First-principles data

GFN1-xTB (tight binding) gives ordered AgCl0.5I0.5 (P4mm, tetragonal) (remark: doubtful: it relaxed to a cell whose proportions differ from the given one's by over 8%) a hole mass (harmonic mean over directions) of 0.880 m_e.
Measurements on unstrained Si (4-layer polytype, P63/mmc) find a highest zone-centre phonon of 516 cm⁻¹ (powder, Raman at room temperature). modified Tersoff (force field) gives hexagonal diamond Si (under uniaxial strain of -1.2% in the [1-100] direction) (remark: without LO-TO splitting) a highest zone-center phonon frequency of 632 cm⁻¹.
Experimentally, ScCuO2 (3-layer polytype, R-3m) has an optical gap of 3.88 eV (powder, UV-vis absorption spectra). HSE06+D3(BJ)-ATM gives 2H-ScCuO2 (P63/mmc) a calculated smallest direct gap of 3.849 eV.
PET-OMat-S (machine-learned potential) predicts that trigonal Te (P3_221, trigonal) (under uniaxial strain of -0.8% in the [11-20] direction) (remark: doubtful: it relaxed to a cell whose proportions differ from the given one's by over 8%) has an energy relative to the unstrained cell of 0.074 meV/atom and a uniaxial stress, positive in tension of -0.097 GPa.
Experimentally, Na2In2GeS6 (Cc) has a volume of 25.07 Å³/atom (293 K, diffraction). PET-MAD-S 1.6 (machine-learned potential) gives Na2In2GeS6 (Cc, monoclinic) a volume of 26 Å³ per atom.
r2SCAN+rVV10 predicts that ordered ZrSe0.5Te1.5 (P3m1, trigonal) has a calculated band gap of 0.0 eV.
r2SCAN+D4 predicts that LaAu3SiAl (P2/m, monoclinic) (under uniaxial strain of -4.5% in the [100] direction) has a density of states within about 0.2 eV of the Fermi level of 0.351 states/eV per atom.
GGA-PBE predicts that CsRbMnCl4 (I4mm, tetragonal) (NM calculation) has a lattice constant a of 4.875 Å, a lattice constant c of 16.70 Å, a density of 3.474 g/cm³ and a mean distance to the nearest neighbour of 2.694 Å.
Measurements on GaN (P63mc) find an electron mass of 0.22 m_e (300 K, experimental literature value). r²SCAN gives NaCl-type GaN a mean electron effective mass of 0.24 electron masses.
MACE-MPA-0 (machine-learned potential) gives HfZrTi2S8 (Pmm2, orthorhombic) a volume of 22 Å³ per atom.
GGA-PBEsol gives InGaPSb (Pmm2) (+2% biaxial strain in the (001) plane) (remark: without LO-TO splitting) a highest zone-center phonon frequency of 293 cm⁻¹.
GFN1-xTB (tight binding) predicts that ordered Ge0.75Si0.25 (P3m1, trigonal) (under uniaxial strain of +3.6% in the [11-20] direction) has an energy relative to the unstrained cell of 8.126 meV/atom and a uniaxial stress, positive in tension of 2.965 GPa.